[PBEsol] Ta3Nb4Fe in P4/mmm, spins alternating (001) planes (remark: doubtful: differences from other cells or methods may come from unequal k-meshes, smearings or other settings): mean atomic volume = 16.6 Å^3/atom
[PBEsol] Mg4MnCd3S4Te4 in Cm: mean atomic volume = 27.7 Å^3/atom
[PBEsol] TaNb9 in P4/mmm, -1% biaxial strain in the (001) plane: mean atomic volume = 17.3 Å^3/atom
[SevenNet-0 (machine-learned potential)] Sr2CdSeO6 in Fm-3m: mean atomic volume = 13.2 Å^3/atom
[PET-OMat-S+D3(BJ) (machine-learned potential)] Ag2SiSeTe2 in Cmc21, +0.8% biaxial strain in the (100) plane: mean atomic volume = 27.7 Å^3/atom
[r2SCAN] In4SiO8 in C2/m, at 16 GPa: mean atomic volume = 11.3 Å^3/atom
[GFN1-xTB (tight binding)] InAl7N2P6 in Pmm2: mean atomic volume = 20.0 Å^3/atom
[MACE-MPA-0 (machine-learned potential)] Y4In2O in P21/m: mean atomic volume = 26.5 Å^3/atom
[rVV10] C10H6O6 in C2/c, P = 1 GPa: mean atomic volume = 9.3 Å^3/atom; vs experiment: C10H6O6 (C2/c) at ambient pressure: volume 10.47 Å³/atom (296 K, diffraction)
[HSE06] cubic TiAl3: mean atomic volume = 15.5 Å^3/atom
[MACE-MPA-0 (machine-learned potential)] CuInHf2O6 in R3: mean atomic volume = 12.8 Å^3/atom
[PET-MAD-S 1.6 (machine-learned potential)] In7GaP5Sb3 in R3m: mean atomic volume = 28.2 Å^3/atom
[PBEsol] Li2GaMnSe4 in P2/m, FM: mean atomic volume = 18.5 Å^3/atom
[PBEsol] Ba4SbTe2Br in I4/mmm: mean atomic volume = 41.1 Å^3/atom
[rev-vdW-DF2] Sn4S4SeTe3 in P3m1: mean atomic volume = 26.7 Å^3/atom
[HSE06] Hf4Fe4Co2Rh2AlIn3 in Fmm2: mean atomic volume = 14.9 Å^3/atom